Simulation summary

Calculations on tetragonal MgSc2Sn (space group P4/mmm) with r²SCAN yield a ΔEf of -0.5 eV/atom.

Calculations on BaMgS2 (space group Cmcm) with r²SCAN yield a ΔEf of -2.0 eV/atom.

In experiments on Ti2O3 (R-3c), the volume is 10.53 Å³/atom (diffraction). Calculations on orthorhombic titanium(III) oxide (space group Immm) with HSE06 yield a V/N of 10 Å³/atom.

Calculations on cubic Mg3Al (space group Pm-3m) with r²SCAN yield a V/N of 21 Å³/atom.

With r2SCAN+rVV10, we obtain for monoclinic TlCdFBr2 (space group P21/m) (-1% equibiaxial strain in (001)) a first-shell Br bond distance (max.) of 2.859 Å and a perpendicular strain ε⊥ along the (001) normal of 1.386 %.

With MS2, we obtain for trigonal Co2Ge2Si (space group P-3m1) a V/N of 13 Å³/atom.

With SCAN0, we obtain for cubic Sr2AlVO6 (space group Fm-3m) a V/N of 11 Å³/atom.

With PET-MAD-S 1.6 (machine-learned potential), we obtain for trigonal Hf3S3Se2Te (space group P3m1) (remark: doubtful: it includes the strain energy of another functional's geometry) a ΔEf of -1.6 eV/atom.

Calculations on cubic cadmium peroxide (space group Pa-3) with PBEsol yield a softest optical mode frequency at q = 0 (negative if unstable) of 79.95 cm^-1, a lattice thermal conductivity at 300 K, averaged over x, y and z of 8.674 W/(m K) and a directionally averaged lattice thermal conductivity at 300 K without isotope scattering of 8.822 W/(m K).

Calculations on rhombohedral Eu2GaAl (space group R3m) with rVV10+SOC yield a calculated band gap Eg of 0.0 eV.

Calculations on orthorhombic Y2RhSi (space group Amm2) with MACE-MPA-0 (machine-learned potential) yield a bulk elastic modulus of 83 GPa.

With r2SCAN+D3(BJ)-ATM, we obtain for rhombohedral In4BN2Sb3 (space group R3m) a V/N of 22 Å³/atom.

With WC, we obtain for MgB2C2 (space group Pnnm) a calculated Eg (direct) of 1.697 eV.

When SiS2 (Ibam) is measured, the formation enthalpy is -250.6 kJ/mol (298 K). Calculations on tetragonal silicon disulfide with LDA yield a ΔEf of -0.7 eV/atom.

Calculations on trigonal In2AlNSb2 (space group P3m1) with HSEsol (remark: without LO-TO splitting) yield a maximum zone-center phonon frequency (no LO-TO splitting) of 704 cm^-1.

With rev-vdW-DF2, we obtain for ScPt8 (space group I4/mmm) a calculated band gap Eg of 0.0 eV.

Calculations on trigonal In5GaAs6 (space group P31m) with HSE06 yield a calculated band gap Eg of 0.5 eV.

Calculations on rhombohedral SrMgCu2 (space group R-3m) with PBEsol yield a ΔEf of 0.0 eV/atom.

With PET-MAD-S 1.6+D3(BJ) (machine-learned potential), we obtain for trigonal HgAlSI (space group P3m1) (remark: without LO-TO splitting) a maximum zone-center phonon frequency (no LO-TO splitting) of 450 cm^-1.

Calculations on Ba2AgAuO4 (space group C2/m) with B1WC yield a V/N of 17 Å³/atom.

Calculations on V2Cu3Zn (space group P4/mmm) with PBEsol yield a V/N of 12 Å³/atom.

Calculations on tetragonal VMo3Cu4Al4 (space group I4mm) (at p = 8 GPa) with MACE-MPA-0 (machine-learned potential) yield a V/N of 13 Å³/atom.

Calculations on hexagonal BaCdGe (space group P63/mmc) with HSE06 (remark: doubtful: it includes the strain energy of another functional's geometry) yield a ΔEf of -0.5 eV/atom.

Calculations on AgCu2AlO4 (space group I-42m) with PBEsol (remark: without LO-TO splitting) yield a maximum zone-center phonon frequency (no LO-TO splitting) of 670 cm^-1.